First-principles data

hexagonal MgGa2 (space group P-62m, hexagonal) by DFT (r2SCAN) → ρ_0λ along c 6.567 10⁻¹⁶ Ω m²
orthorhombic CsRb3Br3I (space group Amm2, orthorhombic) by r²SCAN+D3(BJ)-ATM (remark: doubtful: it includes the strain energy of another functional's geometry) → formation energy -2.1 eV atom⁻¹
Mn2N (space group P63/mmc) by DFT-LDA (remark: without LO-TO splitting) → highest-frequency Γ mode without LO–TO splitting 632 1/cm
monoclinic Ag2ZnSiS2Se2 (space group C2, monoclinic) by DFT (r2SCAN) (remark: without LO-TO splitting) → highest-frequency Γ mode without LO–TO splitting 492 1/cm
Ta2NbTiN4 (space group Pmm2) by PET-OMat-S (machine-learned potential) → K_0 310 GPa
tetragonal ZnO (space group I4cm, tetragonal), -4.5% (110) biaxial strain by DFT (r2SCAN) → strain energy 40.74 meV per atom, average of the two in-plane principal stresses (tension taken as positive) -10.86 GPa
WO3 (space group Pnma) by MACE-MPA-0 (machine-learned potential) → average volume per atom 14 Å3/atom [experiment: WO3 (P21/c): volume 13.22 Å³/atom (diffraction)]
orthorhombic BeSiN2 (space group Pna21) by GLLB-SC → theoretical min. direct gap 8.338 eV
orthorhombic InGa3P2Bi2 (space group Amm2, orthorhombic) by DFT (PBEsol) (remark: without LO-TO splitting) → highest-frequency Γ mode without LO–TO splitting 308 1/cm
triclinic In4Si3GeO14 (space group P1, triclinic) by MACE-MPA-0+D3(BJ) (machine-learned potential) → G_VRH 57.07 GPa, modulus of elasticity (Hill average) 149.5 GPa, maximum zone-centre phonon frequency ω_max of the modelled cell 1110 1/cm, Voigt-Reuss-Hill Poisson ratio ν_VRH 0.309, longitudinal acoustic velocity (polycrystalline average) 6.349 km s⁻¹, v_t (polycrystal) 3.336 km s⁻¹
orthorhombic Sc5Ga3N8 (space group Pmmm, orthorhombic), in the unit cell of Sc5In3N8 by r²SCAN0 → theoretical min. direct gap 2.864 eV
GaAsO3 (space group R3m) by hybrid DFT (HSE06) → theoretical min. direct gap 5.241 eV
rhombohedral Mg2Zn3STe4 (space group R3m, rhombohedral) by HSEsol → theoretical electronic band gap 1.5 eV
tetragonal BaAuGaGe2 (space group I-4m2, tetragonal) by DFT (r2SCAN) → formation energy -0.5 eV atom⁻¹
orthorhombic LaHgS2 (space group Pmma, orthorhombic) by DFT (PBEsol) (remark: without LO-TO splitting) → highest-frequency Γ mode without LO–TO splitting 234 1/cm
TiTaCr4 (space group F-43m) by DFT (PBEsol) → K_0 239 GPa